Computed values

LiCsGe$_{2}$ (Fd-3m) / HSE06 / calculated bandgap energy: 0.97 eV
lanthanum strontium aluminate (I4mm) / HSE06 / calculated bandgap energy: 4.56 eV
SnHgF$_{8}$ (C2/m) / HSE06 / calculated bandgap energy: 3.64 eV
GdCo3Al2 (P6/mmm) / r2SCAN / calculated bandgap energy: 0.00 eV
KAsSeS (P1) / HSE06 / calculated bandgap energy: 1.99 eV
LuPaO4 (P4/mmm) / HSE06 / calculated bandgap energy: 3.94 eV
Cr$_{2}$Fe$_{3}$CuS$_{8}$ (Imm2) / r2SCAN / calculated bandgap energy: 0.00 eV
NaLaS2 (P63mc) / QSGW / calculated bandgap energy: 4.67 eV
Ga$_{12}$FeY$_{4}$ (Im-3m) / PBE / calculated bandgap energy: 0.00 eV
Ag$_{2}$RbSbS$_{4}$ (I-42m) / HSE06 / calculated bandgap energy: 1.45 eV
lithium aluminium oxide (P2/m) / r2SCAN / calculated bandgap energy: 6.21 eV
CuNiO$_{5}$S (P-1) / r2SCAN+U / calculated bandgap energy: 1.13 eV
CsBe4P3 (P4/mmm) / HSE06 / calculated bandgap energy: 1.45 eV
spinel Sc$_{2}$FeS$_{4}$ / r2SCAN / calculated bandgap energy: 0.27 eV
Rb$_{2}$P$_{3}$ (Fmmm) / HSE06 / calculated bandgap energy: 1.35 eV
CoNbSi (F-43m) / r2SCAN / calculated bandgap energy: 1.08 eV
RuV$_{6}$Si (Pm-3) / r2SCAN / calculated bandgap energy: 0.00 eV
scheelite-type europium(II) tungstate / r2SCAN / calculated bandgap energy: 0.26 eV
NbLi$_{3}$S$_{4}$ (P-43m) / HSE06 / calculated bandgap energy: 3.76 eV
CuIn3As2Se2 (Pm) / HSE06 / calculated bandgap energy: 0.37 eV
AuNa$_{2}$KO$_{2}$ (Pnnm) / r2SCAN / calculated bandgap energy: 2.56 eV
CrCs$_{2}$I$_{4}$ (Cmce) / r2SCAN+rVV10 / calculated bandgap energy: 0.51 eV
TbIrBi (P63mc) / r2SCAN (remark: 4f levels left out) / calculated bandgap energy: 0.00 eV
lithium magnesium nitride (Pnma) / HSE06 / calculated bandgap energy: 3.49 eV; vs measured: LiMgN (alloy, Fm-3m): band gap = 3.2 eV (photoacoustic spectroscopy)